Simulation summary

Within PET-OMat-S (machine-learned potential), NiIn<sub>2</sub>TiO<sub>6</sub> [#187] is found to have a compression modulus of 155 GPa.

Within DFT (PBEsol), Ti<sub>2</sub>CoNi<sub>3</sub>Si<sub>6</sub> [#38] is found to have a density of states within about 0.4 eV of the Fermi energy of 0.333 states/eV per atom.

Mg4ZnO5 [R-3m] was studied in DFT (PBE), where its lattice constant a equals 3.021 Å, its cell parameter along the c axis equals 36.93 Å, its density equals 4.140 g/cm^3, its average nearest-neighbour interatomic distance equals 2.128 Å, its shortest Zn–neighbor distance in the first coordination shell equals 2.162 Å and its d<sub>max</sub> from Zn to its first coordination shell equals 2.162 Å.

Within rVV10, BN [#194] is found to have a calculated minimum direct band gap of 3.614 eV. Experiment gives BN (hexagonal (h-BN), P63/mmc) a smallest direct gap of 6.4 eV (film, 300 K, photocurrent spectroscopy).

Within DFT (PBEsol), BaSrIrO<sub>4</sub> [#107] (-3% biaxial strain in the (001) plane, other dimensions held) is found to have an average nearest-neighbour interatomic distance of 2.133 Å, a shortest Ba–neighbor distance in the first coordination shell of 2.518 Å and a d<sub>max</sub> from Ba to its first coordination shell of 2.840 Å.

Within DFT (PBEsol), MnFeCo<sub>2</sub>Ni<sub>4</sub> [#25] (+1.5% biaxial strain in the (001) plane) is found to have a lattice constant a of 3.529 Å, a b lattice parameter of 3.543 Å, a cell parameter along the c axis of 6.874 Å, a density of 8.952 g/cm^3, an average nearest-neighbour interatomic distance of 2.450 Å and a shortest Ni–neighbor distance in the first coordination shell of 2.433 Å.

PdTi<sub>3</sub>Ge<sub>2</sub>Si<sub>2</sub> [#6] was studied in SevenNet-0 (machine-learned potential) (remark: doubtful: it relaxed to a cell whose proportions differ from the given one's by over 8%), where its Voigt–Reuss–Hill shear modulus equals 39.05 GPa and its Young's modulus (Voigt–Reuss–Hill average) equals 106.2 GPa.

15R-ZnS was studied in PET-OMAD-S (machine-learned potential), where its volume per atom equals 19.2 Å^3/atom. Measurements on ZnS (R3m) find a volume of 19.85 Å³/atom (15-layer polytype, diffraction).

NaAgClI [#160] (at 2 GPa) was studied in PET-OMat-S (machine-learned potential), where its volume per atom equals 25.7 Å^3/atom.

Cs2ClBr [P4/mmm] was studied in DFT (PBEsol), where its lattice constant a equals 4.153 Å, its cell parameter along the c axis equals 8.325 Å, its density equals 4.408 g/cm^3, its average nearest-neighbour interatomic distance equals 3.578 Å, its shortest Cs–neighbor distance in the first coordination shell equals 3.556 Å and its d<sub>max</sub> from Cs to its first coordination shell equals 4.313 Å.

BeMgO<sub>2</sub> [#156] was studied in SevenNet-0 (machine-learned potential), where its volume per atom equals 9.5 Å^3/atom.

Within DFT (PBEsol), PtNiGe<sub>2</sub> [#31] is found to have a lattice constant a of 3.601 Å, a b lattice parameter of 5.505 Å, a cell parameter along the c axis of 5.959 Å, a density of 11.22 g/cm^3 and an average nearest-neighbour interatomic distance of 2.418 Å.

Within MACE-MPA-0 (machine-learned potential), HfNbC<sub>2</sub> [#227] is found to have a volume per atom of 11.9 Å^3/atom.

TeF4 [P212121] was studied in DFT (LDA), where its harmonic mean of the directional hole effective masses equals 0.690 mₑ.

Within hybrid DFT (HSE06), Pb<sub>2</sub>ZrHfO<sub>6</sub> [#25] (on the lattice of Pb2ZrTiO6) is found to have a calculated band-gap energy of 3.19 eV.

CuSn<sub>4</sub> [#68] (-2% biaxial strain in the (001) plane) was studied in RPBE, where its strain energy per atom equals 5.647 meV/atom and its mean in-plane stress σ<sub>∥</sub> (positive = tensile) equals -1.742 GPa.

BiScO3 [Pnma] (-3% uniaxial strain along [100]) was studied in DFT (PBEsol), where its calculated band-gap energy equals 2.75 eV.

AuAgIn [#216] was studied in DFT (PBEsol), where its lowest optical phonon frequency at Γ (imaginary shown as negative) equals 117.2 cm^-1.

NbCoCu [#74] (-2.4% uniaxial strain along [001]) was studied in DFT (PBEsol), where its lattice constant a equals 4.744 Å, its b lattice parameter equals 4.860 Å, its cell parameter along the c axis equals 6.593 Å, its density equals 9.412 g/cm^3, its average nearest-neighbour interatomic distance equals 2.486 Å and its shortest Cu–neighbor distance in the first coordination shell equals 2.366 Å.

Within LDA (VWN), Ni2Cu [I4/mmm] (+2% biaxial strain in the (001) plane) is found to have a total magnetic moment per atom of 0.29 μ_B/atom.

Within rSCAN, CdI2-type HfSe<sub>2</sub> (+1.6% uniaxial strain along [11-20], other dimensions held) is found to have a calculated band-gap energy of 0.61 eV. In the lab, unstrained HfSe2 (CdI2 type, P-3m1) shows a band gap of 1.13 eV (indirect, optical absorption).

PtNi3Al4 [Pm] (+3% uniaxial strain along [010]) was studied in SCAN, where its density of states within about 0.2 eV of the Fermi energy equals 0.355 states/eV per atom.

cubic PbTiO<sub>3</sub> [#221] was studied in DFT (PBE), where its calculated minimum direct band gap equals 1.647 eV.

Within DFT (PBEsol), vacancy-ordered double perovskite Cs<sub>2</sub>SnI<sub>6</sub> (+1.5% biaxial strain in the (001) plane, other dimensions held) is found to have an average nearest-neighbour interatomic distance of 3.151 Å, a shortest I–neighbor distance in the first coordination shell of 2.873 Å and a d<sub>max</sub> from I to its first coordination shell of 2.878 Å.